DFT results

Within r2SCAN meta-GGA, BaSi2O2N2 (space group P21) is found to have an E_f of -2.29 eV/atom.
monoclinic Cu2(CO3)Br2 (space group P2/c) was studied in r2SCAN+rVV10, where its ρ_calc equals 4.63 g cm⁻³, its decomposition energy ΔEd (compound minus competing phases) equals 70 meV per atom and its cohesive energy per atom equals 4.27 eV/atom.
Within r2SCAN meta-GGA, monoclinic CsLaCu2S4 (space group Pc) is found to have a total magnetic moment per atom of 0.00 μ_B/atom.
Within HSE06 hybrid DFT, orthorhombic CuHgSeI (space group Pna21) is found to have a calculated Eg^dir of 1.58 eV.
Within r2SCAN+U, cubic CeAs (space group Fm-3m) is found to have a volume per atom of 28.7 Å³/atom. Measurements on it find a volume of 27.82 Å³/atom (diffraction).
MnCu2Be (space group Fm-3m) was studied in r2SCAN meta-GGA, where its total magnetic moment per atom equals 0.93 μ_B/atom.
Lu4Ni3O9 (space group C2/m) was studied in r2SCAN meta-GGA, where its total magnetic moment per atom equals 0.00 μ_B/atom.
Within r2SCAN meta-GGA, cubic Rb2NbBr6Cl (space group Fd-3m) is found to have a total magnetic moment per atom of 0.00 μ_B/atom.
cubic TiNb (space group Pm-3m) was studied in DFT (PBE), where its bulk modulus B equals 136 GPa.
tetragonal HfW2O6 (space group P42/mnm) was studied in HSE06 hybrid DFT, where its calculated Eg^dir equals 0.43 eV.
D022 NbPd3 was studied in r2SCAN meta-GGA, where its calculated E_gap equals 0.00 eV.
orthorhombic Al2VO4 (space group Imma) was studied in DFT (PBE), where its calculated Eg^dir equals 0.42 eV.
orthorhombic ZnNi2O4 (space group Imma) was studied in a study of an altermagnet's splitting in HSE06 (with r2SCAN+U's k-mesh correction) (remark: from a coarse k-mesh), where its average altermagnetic spin splitting (HSE06) equals 0.048 eV.
NaMgP (space group P63/mmc) was studied in r2SCAN meta-GGA, where its ρ_calc equals 2.05 g cm⁻³, its decomposition energy ΔEd (compound minus competing phases) equals 133 meV per atom and its cohesive energy per atom equals 2.69 eV/atom.
Within DFT (PBE), rhombohedral Sc2Cu2Be15 (space group R-3m) is found to have a ρ_calc of 3.12 g cm⁻³, a decomposition energy ΔEd (compound minus competing phases) of 6 meV per atom, a cohesive energy per atom of 3.92 eV/atom and a Fermi-level density of states of 0.38 per eV per atom.
La2GeI2 (space group R-3m) was studied in HSE06 hybrid DFT, where its calculated Eg^dir equals 0.76 eV.